DFT results

Sb4SeSTe4 [Pm]
functional: HSE06+D3(BJ)
calculated VBM–CBM gap: 0.3 eV

Sr4NiPd3Se8 [C2/m]
functional: HSE06
calculated VBM–CBM gap: 1.1 eV

Zn2In3, (100) film, about 11 Å thick, with Mg for the outermost In
functional: HSE06
calculated VBM–CBM gap: 0.0 eV

In2Al4P3As3 [Cm]
functional: PBE0
calculated VBM–CBM gap: 2.6 eV

AgHg2InS4 [Cm]
functional: HSEsol
calculated VBM–CBM gap: 0.6 eV

MgPt2Si2 [C2/m], (010) slab, 10.3 Å film
functional: r²SCAN+SOC
calculated VBM–CBM gap: 0.0 eV

MnRh3Ga2 [P-3m1]
functional: r2SCAN
calculated VBM–CBM gap: 0.0 eV

UAsTe [P4/nmm], (100) slab, 6.1 Å film
functional: SCAN+rVV10
calculated VBM–CBM gap: 0.0 eV
lab value: bulk UAsTe (UGeTe type, I4/mmm): band gap 0 eV (metallic, no gap)

PtSnMoS6 [P312]
functional: HSE12s
calculated VBM–CBM gap: 0.3 eV

NbWMo4 [Cmm2], (100) surface, 9.5 Å film
functional: r2SCAN
calculated VBM–CBM gap: 0.0 eV

TiPd4Al3 [R-3m], (11-20) slab, 4.3 Å film
functional: HSE06
calculated VBM–CBM gap: 0.0 eV

Zn2Si2AsP3 [C2]
functional: HSE06
calculated VBM–CBM gap: 1.9 eV

Hf3Zr6N [Cmc21]
functional: r²SCAN+SOC
calculated VBM–CBM gap: 0.0 eV

AgInS2 [C2/m]
functional: PBE0
calculated VBM–CBM gap: 2.6 eV
lab value: AgInS2 (chalcopyrite, I-42d): band gap 1.9 eV (298 K, low-temperature form)

CaTaPd6 [P4/mmm]
functional: r2SCAN
calculated VBM–CBM gap: 0.0 eV

Ta5Rh4Pt [P4/mmm], (110) slab, 8.0 Å film
functional: PBEsol
calculated VBM–CBM gap: 0.0 eV

Ga2S2Te [C2/m]
functional: HSE06+D3(BJ)
calculated VBM–CBM gap: 0.0 eV

Hf3ZrTi4As4 [Amm2]
functional: HSE06
calculated VBM–CBM gap: 0.0 eV

Mg4Au3In [R-3m], (10-10) slab, 6.8 Å film
functional: HSE06
calculated VBM–CBM gap: 0.0 eV

CdI2-type CoBr2, ultrathin sheet, 2 layers
functional: HSE06
calculated VBM–CBM gap: 3.5 eV
lab value: CoBr2 (P-3m1): band gap 3.0 eV (film, 1 layer, scanning tunnelling spectroscopy)

Cr2TeO6 [P42/mnm], (001) slab, 4.6 Å film
functional: r2SCAN
calculated VBM–CBM gap: 0.8 eV

RbGeF2Cl [P21/m], (010) slab, 12.0 Å film
functional: vdW-DF-C09
calculated VBM–CBM gap: 3.6 eV

ordered Hg0.5Zn0.5Te [I-42d], (110) slab, 8.9 Å film
functional: HSE06
calculated VBM–CBM gap: 1.9 eV

Ir2Cu3 [R-3m]
functional: HSE06
calculated VBM–CBM gap: 0.0 eV